compound & symmetry & system & functional & remark & result & experiment \\
\hline
α-Sn & - & - & rVV10 & - & a-axis lattice constant 6.686 Å & a = 6.46 Å (diamond, gray tin) \\
H-phase CSTi$_2$ & - & - & optB86b-vdW & - & a-axis lattice constant 3.187 Å; c-axis lattice parameter 11.212 Å & a = 3.21, c = 11.22 Å (MAX phase) \\
filled skutterudite CeFe4P12 & Im-3 & - & revTPSS & - & formation energy from the elements -0.69 eV atom⁻¹ & - \\
cubic Laves phase GdPt$_2$ & - & - & BLYP & in its own antiferromagnetic order & magnetic moment per atom 0.00 μB/atom & saturation moment per atom 2.26 μB \\
spinel N$_4$Sn$_3$ & - & - & HSEsol & - & volume 12.8 A^3/atom & - \\
CsSnI3 & Pnma & - & BEEF-vdW & it relaxed far from the starting structure & a-axis lattice constant 9.043 Å; cell parameter along the b axis 12.665 Å; c-axis lattice parameter 8.751 Å & a = 10.35, b = 4.763, c = 17.684 Å (300 K, X-ray diffraction, on the paper's own axes) \\
tetragonal Pb$_2$Pd & #140 & - & LDA & - & volume 22.2 A^3/atom & volume 22.95 Å³/atom (diffraction) \\
rhombohedral B4C & R-3m & on the r2SCAN structure & r2SCAN with independent particles and HSE06's gap, at long wavelengths & - & refraction index 2.74; Δn 0.306 & refractive index 3.19 (at 18500 nm) \\
jacobsite (Fe$_2$MnO$_4$) & - & - & r2SCAN+U & - & bulk modulus B$_0$ 172 GPa & bulk modulus 185 GPa (spinel) \\
huebnerite MnO$_4$W & - & - & HSEsol & in its own antiferromagnetic order & magnetic moment per atom 0.00 μB/atom & - \\
orthorhombic Fe$_4$O$_5$ & #63 & - & r2SCANh & - & elastic tensor component C$_{33}$ 295 GPa; elastic tensor component C$_{44}$ 87.7 GPa; elastic tensor component C$_{66}$ 94.1 GPa & - \\
wolframite-type MgO$_4$W & - & - & SCAN & - & formation energy from the elements -2.66 eV atom⁻¹ & formation enthalpy -1517 kJ/mol (298 K) \\
monoclinic Te$_3$Tl$_2$ & #9 & - & PBE & - & a-axis lattice constant 12.135 Å; cell parameter along the b axis 6.881 Å; c-axis lattice parameter 10.377 Å; crystallographic angle β 120.82 ° & - \\
orthorhombic Na$_2$S$_6$Sn$_2$Zn & #43 & - & BLYP & - & computed VBM–CBM gap 1.46 eV & band gap 2.71 eV (orthorhombic) \\
zincblende AsIn & #216 & - & LDA & - & bulk modulus B$_0$ 60 GPa & bulk modulus 58 GPa (cubic) \\
cubic Laves phase Rh$_2$Y & - & - & HSE06 & - & formation energy from the elements -0.82 eV atom⁻¹ & formation enthalpy -196.2 kJ/mol (powder, direct synthesis calorimetry at 1473 K) \\